DFT results

Compound & Space group & System & Functional & Remark & Result & lab value \\
\hline
GaAlNAs (11$\bar{2}$0) surface & No. 156 & thickness t = 7.1 Å & SevenNet-l3i5 (machine-learned potential) & - & surface energy 0.14 J/m^2 & - \\
TaCrMoC$_{3}$ & No. 156 & tantalum-site vanadium, doped with 11.1% vanadium and biaxially strained by +1% in the (0001) plane & DFT-PBE & - & lattice parameter a 3.124 Å; lattice constant c 7.259 Å; average bond length at the dopant site (6 nearest neighbors) 2.163 Å; ΔV/V (per-atom volumes) -0.315 % & - \\
TaWN$_{2}$ (100) surface & No. 31 & thickness t = 6.1 Å & WC & - & electronic density of states near the Fermi level (within about 0.2 eV) 0.335 states/eV per atom & - \\
K$_{2}$PdC$_{2}$ (11$\bar{2}$0) surface & No. 164 & thickness t = 10.4 Å & HSE06@PBE & - & theoretical E$_{g}$ 2.14 eV & K2PdC2 (P-3m1): optical gap 2.55 eV (at the absorption edge's inflection point, at an unstated temperature, by diffuse reflectance, on a powder) \\
MgSnGeO$_{5}$ & No. 38 & - & SevenNet-0 (machine-learned potential) & - & arithmetic mean of the Voigt and Reuss shear moduli 60.65 GPa; Young's modulus (Voigt–Reuss–Hill average) 159.5 GPa; Poisson's ratio from the Hill-averaged bulk and shear moduli 0.315; polycrystalline P-wave velocity 6.713 km/s; transverse elastic wave velocity in the polycrystal 3.490 km/s; Debye temperature from elastic wave velocities 503.4 K & - \\
Si$_{4}$C$_{3}$Ge & No. 38 & neutral carbon self-interstitial, calculated in a cell of 48 atoms & r2SCAN+rVV10 & - & electronic density of states near the Fermi level (within about 0.4 eV) 0.037 states/eV per atom & - \\
KTiPBr$_{2}$ & No. 187 & - & DFT-PBEsol & - & electronic density of states near the Fermi level (within about 0.4 eV) 0.295 states/eV per atom & - \\
SnS2 & - & sheet & DFT-HSE06 & - & E$_{vac}$ − E$_{VBM}$ 7.35 eV & - \\
Cd$_{2}$MgSeTe$_{2}$ (11$\bar{2}$0) surface & No. 156 & thickness t = 4.5 Å & HSE06@PBE & - & theoretical smallest valence-to-conduction band gap at the same k-point 2.893 eV & - \\
ordered Sn$_{0.5}$Ge$_{0.5}$O$_{2}$ (001) surface & No. 14 & thickness t = 7.5 Å & DFT-PBE & - & E$_{vac}$ − E$_{VBM}$ 7.43 eV & - \\
zirconium chloronitride & No. 166 & - & DFT (LDA) & - & theoretical smallest valence-to-conduction band gap at the same k-point 2.068 eV & smallest direct gap 3.4 eV (at an unstated temperature, by optical absorption) \\
Pb$_{2}$CdS$_{2}$Se & No. 164 & neutral selenium monovacancy, calculated in a cell of 24 atoms & HSE06@PBE & - & theoretical largest gap near E$_{F}$ 0.644 eV; theoretical HOMO-LUMO energy gap ΔE$_{HL}$ 0.644 eV & - \\
CsGaS2-mC16 & C2/c & (100) surface, 10.7 Å film & DFT-PBE & - & nearest-neighbor distance averaged over all atoms 2.597 Å; z$_{max}$ − z$_{min}$ of the slab's atomic positions 9.283 Å; separation of the closest pair of atoms 2.300 Å & - \\
BiSeCl & Pnma & (001) surface, 15.0 Å film & HSE06@PBE & - & theoretical smallest valence-to-conduction band gap at the same k-point 2.442 eV & - \\
C54 TiSi2 & Fddd & (010) surface, 10.3 Å film & DFT-PBEsol & doubtful: it includes the strain energy of another functional's geometry & surface energy 2.15 J/m^2 & - \\
ScHfCu2 & P4/mmm & (110) surface, 6.8 Å film & DFT-PBE & doubtful: it includes the strain energy of another functional's geometry & surface energy 1.49 J/m^2 & - \\